Calculated properties

Experiment gives bulk LaIr2Si2 (P4/nmm) a band gap of 0 eV (a metal, no gap). Within GGA-PBE, the (100) surface plane of LaIr₂Si₂ in I4/mmm (4.1 Å thin film) is found to have a theoretical band gap of 0.0 eV.